DFT (r2SCAN) predicts that Nb3W2Mo [P2/m] (+1.5% uniaxial strain along [001]) has a density of states N(E) averaged over approximately E<sub>F</sub> ± 0.2 eV of 0.627 states/eV per atom, an energy relative to the unstrained structure of 2.420 meV per atom and a uniaxial stress σ (positive in tension) of 2.870 GPa.
rev-vdW-DF2 predicts that CuV<sub>5</sub> [Cmmm] has a density of states N(E) averaged over approximately E<sub>F</sub> ± 0.2 eV of 1.067 states/eV per atom.
hybrid DFT (HSE06) gives GaAuLaMg [F-43m] an E<sub>form</sub> of -0.63 eV per atom.
M08-HX predicts that AlGa<sub>2</sub>P<sub>3</sub> [I-4m2] (at 4.5 GPa) has a computed minimum direct band gap of 4.510 eV.
PET-OMat-S (machine-learned potential) predicts that Cd<sub>3</sub>Co<sub>2</sub>Ni [P4/mmm] has a cell volume per atom of 15.3 Å3/atom.
DFT (PBEsol) gives Zn2SeTe [R3m] (+3% biaxial strain in the (0001) plane, other dimensions held) a computed bandgap of 0.44 eV. As measured, unstrained ZnSe0.5Te0.5 (alloy, F-43m) has a band gap of 2.12 eV.
DFT (r2SCAN) predicts that Ruddlesden-Popper Ba2ZrO4 [I4/mmm] (remark: doubtful: two programs disagree under PBEsol) has a shortest Ba–X distance (X in the first shell) of 2.629 Å.
optB88-vdW predicts that N [C222<sub>1</sub>] has a softest optical mode frequency at q = 0 (negative if unstable) of 46.38 cm^-1.
WC gives KCl<sub>2</sub> [I4/mmm] a cell volume per atom of 31.6 Å3/atom.
PET-OMat-S (machine-learned potential) gives ordered InAs<sub>0.25</sub>Sb<sub>0.75</sub> [Pmm2] (+2% biaxial strain in the (001) plane) an energy relative to the unstrained structure of 4.285 meV per atom and a mean biaxial stress (tension positive) of 1.015 GPa.
r²SCAN+rVV10 gives orthorhombic GeTe (+3% biaxial strain in the (001) plane) a cell volume per atom of 28.4 Å3/atom. As measured, unstrained GeTe (Fm-3m) has a volume of 27.27 Å³/atom (diffraction).
revM06 gives Cd<sub>4</sub>PbSe<sub>5</sub> [Imm2] a computed minimum direct band gap of 3.482 eV.
DFT (PBEsol) predicts that CaAs<sub>3</sub> [C2/m] has a compression modulus of 47 GPa.
rev-vdW-DF2 predicts that FeCo4Ga3 [P4/mmm] has a magnetic moment per atom of 0.65 μ_B/atom.
r²SCAN-L gives Mg2CuInS4 [I-42m] a cell volume per atom of 21.8 Å3/atom.
DFT (r2SCAN) gives MgYCu4 [F-43m] an intrinsic resistivity at 300 K of 13.7 micro-ohm cm.